Computed values

Within DFT (PBEsol), La$_{2}$BiSb (space group #123) is found to have an incompressibility of 55 GPa.
Within DFT (PBEsol), IrCu (space group #123) is found to have an incompressibility of 260 GPa.
Within MACE-MPA-0 (machine-learned potential), ZrPtGe (space group #216) is found to have an incompressibility of 164 GPa.
Within MACE-MPA-0 (machine-learned potential), Ni3PdIn2 (space group P-6m2) is found to have an incompressibility of 99 GPa.
NaInSe$_{2}$ (space group #166) was studied in DFT (PBE), where its incompressibility equals 38 GPa.
Within DFT (PBEsol), ZrTaCN (space group #156) is found to have an incompressibility of 293 GPa.
Measurements on MgSe (Fm-3m) find a bulk modulus of 62.8 GPa (powder, energy-dispersive X-ray diffraction under pressure). B1 MgSe ([110], [001] shear strain component = +3.6%) was studied in DFT (PBEsol), where its incompressibility equals 65 GPa.
NaYSe2 (space group R-3m) (-1.6% biaxial strain in the (0001) plane) was studied in DFT (PBEsol), where its incompressibility equals 45 GPa.
Within PET-OMAD-S (machine-learned potential), MoW$_{2}$ (space group #139) is found to have an incompressibility of 285 GPa.
Co$_{2}$P (space group #225) was studied in SevenNet-0 (machine-learned potential), where its incompressibility equals 202 GPa.
Within PET-MAD-S 1.6 (machine-learned potential), Nb$_{2}$Zr$_{2}$CN (space group #99) is found to have an incompressibility of 164 GPa.
In experiments on LaS (Fm-3m), the bulk modulus is 83 GPa (fcc). Within DFT (PBEsol), rock-salt LaS (space group #225) is found to have an incompressibility of 90 GPa.